First-principles data

According to r²SCAN, tetragonal Ti2Al3 (I4/mmm) has a volume of 16.4 A^3/atom.

At the r²SCAN level, orthorhombic La3Pd4Ga4 (Immm) shows a DOS within ~0.4 eV of E_F of 0.717 states/eV per atom, a polycrystalline shear modulus in the Voigt-Reuss-Hill approximation of 15.11 GPa, a Young's modulus (Voigt–Reuss–Hill average) of 42.75 GPa, a VRH Poisson's ratio of 0.415, an aggregate compressional wave velocity V_P of 3.632 km s⁻¹ and a transverse wave speed c_T in a polycrystalline solid of 1.387 km s⁻¹.

At the HISS level, tetragonal Mg3TiNi4 (P4/mmm) shows a DOS within ~0.2 eV of E_F of 0.340 states/eV per atom.

According to PBEsol, Mo substituting for V in MnBiVO5 (P-1) (1 in 4) has a net spin magnetisation per cell of 1 μ_B and a largest atomic spin magnetic moment of 3.963 μ_B.

At the SCAN level, a two-dimensional (2D) nanosheet of monoclinic Tl2ReBr6 (C2/m) (1 monolayer) (remark: not the ground state; doubtful: it includes the strain energy of another functional's geometry) shows a ΔE_f of -0.74 eV atom⁻¹.

According to r²SCAN+rVV10, the point defect Zr_Hf in tetragonal HfTiNiSi2 (I-4m2) (1 out of 5) has a calculated electronic gap between occupied and empty levels of 0.000 eV.

At the optB88-vdW level, monoclinic WRu2 (C2/c) shows a DOS within ~0.4 eV of E_F of 0.819 states/eV per atom.

According to Stillinger-Weber (force field), the (010) surface plane of orthorhombic HgZn3STe3 (Amm2) (t_film = 12.7 Å) has a surface formation energy of 0.58 J/m^2.

At the MACE-MPA-0+D3(BJ) (machine-learned potential) level, Ga substituting for Al in Zn2AlNO2 (Cmc21) (1 in 6) shows a ΔE_sub of 2.22 eV.

At the r²SCAN level, tetragonal NbFeNi2 (I4/mmm) shows a calculated band gap of 0.00 eV.

At the r²SCAN level, the (110) surface plane of cubic ScAuZnAl (F-43m) (t_film = 9.1 Å) shows a work function of 4.19 eV.

At the optPBE-vdW level, the point defect B_C (site 1 of 3) in trigonal Hf5TiC3N3 (P3m1) (1 out of 9) shows a DOS within ~0.4 eV of E_F of 0.236 states/eV per atom.

According to optPBE-vdW, the point defect Pd_Te⁰ (next to 1 Pd, 2 Pt and 1 Se) in monoclinic PtPdTe2Se2 (Pc) (pure-element reservoirs, 24-atom supercell) (remark: doubtful: it includes the strain energy of another functional's geometry) has a formation enthalpy of 0.57 eV.

According to r²SCAN, monoclinic Cr2In4SeS7 (Cm) has a total magnetic moment per atom of 0.53 μB/atom.

According to HSE06, the point defect V_Ca⁰ in rhombohedral Ca3LaY3Te8 (R-3m) (30-atom supercell) has a DOS within ~0.4 eV of E_F of 0.241 states/eV per atom.

According to PBEsol, monoclinic Cu8Li3Zn3 (C2/m) has an aggregate compressional wave velocity V_P of 4.824 km s⁻¹, a transverse wave speed c_T in a polycrystalline solid of 2.516 km s⁻¹ and a Debye temperature derived from elastic moduli of 367.6 K.

At the HSE06 level, the (10-10) surface of BaZn (P63/mmc) (12.0 Å film) shows a work function of 2.55 eV.

At the r²SCAN level, monoclinic ordered Sr0.75Ca0.25Ag2 (C2) shows an average bond length from Ca to its 16 closest atoms of 3.530 Å and an average bond length from Sr to its 16 closest atoms of 3.549 Å.

At the PBEsol level, a sheet of HfTiSe2Te2 (Cm) (3 layers) (remark: doubtful) shows a work function of 5.14 eV.

According to r²SCAN, cubic Ca4PoTe3 (Pm-3m) has a reciprocal of the direction-averaged inverse hole effective mass of 0.326 m_e, a polycrystalline shear modulus in the Voigt-Reuss-Hill approximation of 25.48 GPa, a Young's modulus (Voigt–Reuss–Hill average) of 62.72 GPa, a mixing enthalpy with respect to Fm-3m CaPo and Fm-3m CaTe of 3.807 meV atom⁻¹, a VRH Poisson's ratio of 0.231 and an aggregate compressional wave velocity V_P of 3.934 km s⁻¹.

At the LAK level, ReAl12 (Im-3) shows a DOS within ~0.4 eV of E_F of 0.212 states/eV per atom.

According to r²SCAN+D3(BJ), P substituting for O (site 3 of 3) in CuTiO3 (P-1) (1 in 18) has a net spin magnetisation per cell of 1 μ_B and a largest atomic spin magnetic moment of 0.387 μ_B.

According to RS-DDH, monoclinic MnPdO4 (C2/m) (remark: not the ground state) has a calculated widest band gap in the vicinity of the Fermi level of 2.238 eV, a calculated electronic gap between occupied and empty levels of 2.238 eV and a largest atomic spin magnetic moment of 2.778 μ_B.

At the HSE06 level, the (100) surface plane of orthorhombic ZrIrSi (Pnma) (t_film = 9.8 Å) shows a calculated band gap of 0.00 eV. When bulk ZrIrSi (Pnma) is measured, the band gap is 0 eV (a metal, no gap).

At the mTASK level, orthorhombic La5Ni2Al (Fmmm) shows a DOS within ~0.4 eV of E_F of 0.810 states/eV per atom.

At the MACE-MPA-0 (machine-learned potential) level, orthorhombic Au8Ag3Al2 (Cmmm) shows a B_0 of 70 GPa.

At the PBEsol level, the point defect Rh_Cu in trigonal Cu2Al3 (P-3m1) (1 out of 18) shows a DOS within ~0.4 eV of E_F of 0.252 states/eV per atom.

According to PBEsol, trigonal ScPtGa (P31m) has a DOS within ~0.4 eV of E_F of 0.570 states/eV per atom.

According to HISS+SOC, the (11-20) surface of PbVAsO6 (P312) (5.0 Å film) (remark: doubtful: it includes the strain energy of another functional's geometry) has a surface formation energy of 0.08 J/m^2.

At the r²SCAN level, rhombohedral NaLiCaMgBr6 (R3) shows a volume of 27.5 A^3/atom.

According to PBEsol, the (001) surface plane of monoclinic YP5 (yttrium pentaphosphide) (P21/m) (t_film = 5.2 Å) has a surface formation energy of 1.04 J/m^2.

According to HSE06, the (110) surface of ZrCu2Zn (Fm-3m) (6.5 Å film) (remark: doubtful: it includes the strain energy of another functional's geometry) has a surface formation energy of 1.80 J/m^2.